DFT results

Within DFT (LDA), beta1-Ni3Si (remark: doubtful) is found to have a density of states N(E) averaged over approximately EF ± 0.2 eV of 0.460 states/eV per atom.

Within GW (G0W0@LDA), SnSiO4 [Cmmm] (+0.75% biaxial strain in the (010) plane) is found to have a calculated minimum direct band gap of 4.032 eV.

Ti5C2N3 [R-3m] was studied in MS2, where its density of states N(E) averaged over approximately EF ± 0.2 eV equals 0.309 states/eV per atom.

NiCuRu2 [Pmmm] was studied in DFT-PBEsol, where its volumetric mass density equals 11.03 g/cc, its mean nearest-neighbor separation equals 2.533 Å, its cell parameter a equals 2.554 Å, its lattice parameter b equals 3.745 Å, its c lattice constant equals 5.106 Å and its average distance from the Cu site to its 14 nearest neighbors equals 2.738 Å.

Within DFT-PBE, MnMgCa [Pnma] is found to have a volume of 25.4 Å³/atom.

Within GW (G0W0@PBEsol), ZrSiO4 [Cmmm] is found to have a calculated minimum direct band gap of 3.293 eV.

Within DFT-PBE, Mg2CdHg2Te5 [I-4m2] (+1.5% biaxial strain in the (110) plane) is found to have a mh* (harmonic average over directions) of 0.163 m_e.

Li8VO6 [R-3] (+2.25% biaxial strain in the (0001) plane, other dimensions held) was studied in DFT-PBEsol (remark: doubtful: the average over energy may be far from the value at the Fermi level itself, and can even change the other way), where its density of states N(E) averaged over approximately EF ± 0.4 eV equals 0.243 states/eV per atom.

Within DFT-PBE, GeSiN2O [Cm] (-2% uniaxial strain along [100]) is found to have a strain energy of 3.224 meV atom⁻¹ and a uniaxial stress (tension positive) of -3.593 GPa.

Within DFT-r2SCAN, HgInGaTe4 [I-4] (+2.25% biaxial strain in the (001) plane) is found to have a CBM effective mass of 0.12 m_e.

2H delafossite GaCuO2 was studied in PET-OMat-S (machine-learned potential) (remark: without LO-TO splitting), where its highest-frequency Γ mode without LO–TO splitting equals 715 1/cm. In the lab, GaCuO2 (rhombohedral delafossite, R-3m) shows a highest zone-centre phonon of 729 cm⁻¹ (Raman spectroscopy).

hexagonal La2O2S [P-3m1] (+2.4% biaxial strain in the (11-20) plane) was studied in DFT-PBEsol, where its volume equals 19.7 Å³/atom. Measurements on unstrained La2O2S (P-3m1) find a volume of 19.70 Å³/atom (diffraction).

wurtzite SiGe (-3% uniaxial strain along [11-20]) was studied in GFN1-xTB (tight binding), where its strain energy equals 7.614 meV atom⁻¹ and its uniaxial stress (tension positive) equals -3.578 GPa.

Within DFT-PBE, CoAl [C2/m] (spins ferromagnetic) is found to have a magnetic moment per atom of 0.15 μB/atom.

rock salt ScN [Fm-3m] (+3% biaxial strain in the (001) plane, other dimensions held) was studied in PET-OMat-S (machine-learned potential), where its strain energy equals 27.92 meV atom⁻¹ and its average in-plane stress (tensile positive) equals 11.93 GPa.

Within DFT-PBE, Zr2Ag [Fd-3m] is found to have a volumetric mass density of 7.436 g/cc, a mean nearest-neighbor separation of 2.874 Å, a cell parameter a of 12.75 Å and a shortest distance between silver and a neighbouring atom of 2.783 Å.

GaBNP [P3m1] (at 5 GPa) was studied in PET-OMAD-S+D3(BJ) (machine-learned potential), where its volume equals 11.1 Å³/atom.

Within RPBE+D3, AlInN2 [P3m1] (+0.5% biaxial strain in the (0001) plane) is found to have a CBM effective mass of 0.16 m_e.

Ti3Ag [Pm-3m] was studied in DFT-PBEsol, where its volumetric mass density equals 6.348 g/cc, its mean nearest-neighbor separation equals 2.854 Å, its cell parameter a equals 4.037 Å and its average distance from the Ag site to its 12 nearest neighbors equals 2.854 Å.

Within DFT-PBEsol, Ti2TaZrSi4 [Pmmm] is found to have an E_form of -0.52 eV atom⁻¹.

HfZrSr2O6 [P4/mcc] was studied in DFT-PBE, where its E_form equals -3.36 eV atom⁻¹.

AlScGa2O6 [R-3] was studied in WC (remark: doubtful), where its mh* (harmonic average over directions) equals 2.422 m_e.

Within DFT-HSE06, K3CsCl4 [Pm-3m] (-0.8% biaxial strain in the (001) plane) is found to have a calculated minimum direct band gap of 5.821 eV.

double perovskite WMgBa2O6 [Fm-3m] (+0.8% biaxial strain in the (001) plane) was studied in HSE06@PBE, where its calculated Eg equals 4.63 eV.

Within DFT-PBEsol, SiPt [I-4m2] (on the lattice of SiSn) is found to have a density of states N(E) averaged over approximately EF ± 0.2 eV of 0.629 states/eV per atom and a mean Fermi velocity ⟨vF⟩ of 6.209 10⁵ m/s.

Y2In3Al2N7 [R3m] was studied in DFT-PBEsol, where its volume equals 11.9 Å³/atom.

NiO [R-3m] (+1.5% uniaxial strain along [11-20]) was studied in DFT (LDA), where its magnetic moment per atom equals 0.00 μB/atom.

ZrSn3S4Se4 [P-3m1] (on the lattice of Sn3GeS4Se4) was studied in vdW-DF, where its calculated minimum direct band gap equals 0.927 eV.

Within non-SCC DFTB (tight binding), SiO2 [P6422] (+2.4% uniaxial strain along [1-100], other dimensions held) is found to have a strain energy of 4.853 meV atom⁻¹ and a uniaxial stress (tension positive) of 4.984 GPa.

Within PET-OMat-S (machine-learned potential), defect chalcopyrite Ga2ZnSe4 is found to have a softest optical mode frequency at q = 0 (negative if unstable) of 78.38 1/cm.

Within DFT-PBE, Ba10As5ClBr4 [R-3m] is found to have a volume of 40.1 Å³/atom.

In6AgAu [R-3m] was studied in LAK (remark: doubtful: it includes the strain energy of another functional's geometry), where its E_form equals -0.01 eV atom⁻¹.